Benchmark for PbF2 (Fm-3m)

Lattice constant a: calculated: r²SCAN+D4 5.946 Å; r²SCAN0 5.903 Å; DFT-PBE 5.994 Å; DFT-PBEsol 5.893 Å; OFR2 5.887 Å; optB88-vdW 5.956 Å; hybrid DFT (HSE06) 5.952 Å; vdW-DF3-opt2 5.937 Å; r²SCAN-L 5.939 Å; PBE0 5.95 Å; DFT (LDA) 5.812 Å; DFT (r2SCAN) 5.919 Å; revPBE 6.074 Å; BEEF-vdW 6.06 Å | lab: 5.94 Å (diffraction)
Shear modulus: calculated: DFT-PBEsol 24.12 GPa; DFT (LDA) 25.33 GPa; revTPSS 24 GPa; hybrid DFT (HSE06) 24.9 GPa; BLYP 22.1 GPa; vdW-DF2 21.9 GPa; B3LYP 24.3 GPa; optB88-vdW 22.5 GPa; PBE0 25.1 GPa; DFT-PBE 22.8 GPa; DFT (r2SCAN) 24.9 GPa; r²SCAN0 26.2 GPa; HSEsol 26.1 GPa; revPBE 21.1 GPa | lab: 22.7 GPa (β); 22.97 GPa (fluorite, 300 K, Hill average of single-crystal elastic constants, ultrasonic pulse)
Volume: calculated: PET-MAD-S 1.6 (machine-learned potential) 17.36 Å³/atom; hybrid DFT (HSE06) 17.58 Å³/atom; revPBE+D3 18 Å³/atom; DFT (LDA) 16.31 Å³/atom; optB86b-vdW 17.46 Å³/atom; AM05 17.38 Å³/atom; DFT-PBE 17.94 Å³/atom; PBE0 17.55 Å³/atom; DFT-PBEsol 17.05 Å³/atom; BEEF-vdW 18.55 Å³/atom; PW91 17.8 Å³/atom; LAK 17.76 Å³/atom; DFT (r2SCAN) 17.3 Å³/atom; vdW-DF3-opt2 17.44 Å³/atom | lab: 17.38 Å³/atom (diffraction); 17.46 Å³/atom (diffraction); 18.02 Å³/atom (diffraction)
Young's modulus: calculated: DFT (LDA) 69.34 GPa; HSEsol 70.6 GPa; MACE-MPA-0 (machine-learned potential) 65.08 GPa; RPBE 55.1 GPa; hybrid DFT (HSE06) 66.9 GPa; DFT-PBEsol 65.56 GPa; DFT (r2SCAN) 67 GPa; r²SCAN+rVV10 67 GPa; PET-MAD-S 1.6 (machine-learned potential) 67.96 GPa; AM05 64 GPa; r²SCAN+D3 67.3 GPa; DFT-PBE 61.44 GPa; PBE0 67.4 GPa; PET-OMAD-S (machine-learned potential) 52.33 GPa | lab: 60.6 GPa (β)
Density: calculated: r²SCAN+rVV10 7.96 g/cm³; DFT-PBEsol 7.959 g/cm³; r²SCANh 7.88 g/cm³; DFT-PBE 7.56 g/cm³; HSE06+D3 7.91 g/cm³; hybrid DFT (HSE06) 7.72 g/cm³; DFT (r2SCAN) 7.84 g/cm³; DFT (LDA) 8.294 g/cm³ | lab: 7.74 g/cm³ (fluorite, single crystal, 296.55 K); 7.77 g/cm³ (β, fluorite); 7.79 g/cm³ (fluorite, single crystal, 300 K, X-ray density)
Mean speed of sound: calculated: DFT (r2SCAN) 2 km/s | lab: 1.94 km/s (Debye-model mean phonon velocity)